Computed values

Calculations on Fe<sub>3</sub>Ni<sub>8</sub> intermetallic (Cmmm, No. 65) with r2SCAN meta-GGA yield a bulk modulus B of 207 GPa.
With r2SCAN meta-GGA, we obtain for Sr7GaTi6Ir2O24 (P1) a bulk modulus B of 166 GPa.
Calculations on Ti<sub>5</sub>Si<sub>4</sub> (titanium silicide) (Pnma, No. 62) with DFT (PBEsol) yield a bulk modulus B of 153 GPa.
With DFT (PBEsol), we obtain for Pd<sub>2</sub>Si (palladium silicide) (P-62m, No. 189) a bulk modulus B of 204 GPa.
With r2SCAN meta-GGA, we obtain for Ag<sub>2</sub>HgSiSe<sub>3</sub>S (P1, No. 1) a bulk modulus B of 43 GPa.
Calculations on Y5W2O12 (C2/m) with r2SCAN+rVV10 yield a bulk modulus B of 177 GPa.
With r2SCAN meta-GGA, we obtain for BiIn₂Pr (P4/mmm) a bulk modulus B of 54 GPa.
With r2SCAN meta-GGA, we obtain for Zr<sub>2</sub>Ti<sub>2</sub>N<sub>3</sub> (zirconium titanium nitride) (C2/m, No. 12) a bulk modulus B of 220 GPa.
Calculations on AlGePo (R-3m, No. 166) with r2SCAN meta-GGA yield a bulk modulus B of 23 GPa.
With r2SCAN meta-GGA, we obtain for LiFeAs (lithium iron arsenide) (P4/nmm, No. 129) a bulk modulus B of 51 GPa. In experiments on it, the bulk modulus is 57.3 GPa (powder, X-ray diffraction in a helium-loaded diamond anvil cell).
With r2SCAN+U, we obtain for K3Mn2O8 (R-3m) a bulk modulus B of 33 GPa.
With r2SCAN meta-GGA, we obtain for Mn<sub>6</sub>GaGe (manganese gallium germanide) (P-6m2, No. 187) a bulk modulus B of 69 GPa.
Calculations on Cu<sub>2</sub>PdGa intermetallic (P4/mmm, No. 123) with r2SCAN+rVV10 yield a bulk modulus B of 168 GPa.
Calculations on Pt<sub>3</sub>Si<sub>2</sub> (platinum silicide) (Cmcm, No. 63) with r2SCAN meta-GGA yield a bulk modulus B of 219 GPa.
With r2SCAN meta-GGA, we obtain for HfTi4N4 (C2/m) a bulk modulus B of 233 GPa.
With r2SCAN meta-GGA, we obtain for Ag<sub>2</sub>GeTe<sub>3</sub> (Cc, No. 9) (spin polarisation off) a bulk modulus B of 40 GPa.
Calculations on brownmillerite Ca<sub>2</sub>MnAlO<sub>5</sub> with r2SCAN meta-GGA yield a bulk modulus B of 143 GPa.
Calculations on SnTe (tin telluride) (Pnma, No. 62) with r2SCAN+rVV10 yield a bulk modulus B of 25 GPa. When SnTe (NaCl type, Fm-3m) is measured, the bulk modulus is 42 GPa (mean cation polyhedral modulus, equals crystal's by symmetry).
Calculations on Pd<sub>5</sub>Te<sub>6</sub> (palladium telluride) (C2/m, No. 12) with r2SCAN+rVV10 yield a bulk modulus B of 65 GPa.
Calculations on SrMg<sub>4</sub>Ag intermetallic (Cmcm, No. 63) with r2SCAN meta-GGA yield a bulk modulus B of 34 GPa.
With r2SCAN+rVV10, we obtain for La5Ge3N (I4/mcm) a bulk modulus B of 45 GPa.
With r2SCAN meta-GGA, we obtain for Ta6Fe7 (R-3m) a bulk modulus B of 192 GPa.
With r2SCAN meta-GGA, we obtain for Ag8Cu8Hg8Ge7VS32 (I-4) a bulk modulus B of 69 GPa.
With r2SCAN meta-GGA, we obtain for BiSb<sub>2</sub>Te<sub>3</sub> (P-3m1, No. 164) a bulk modulus B of 24 GPa.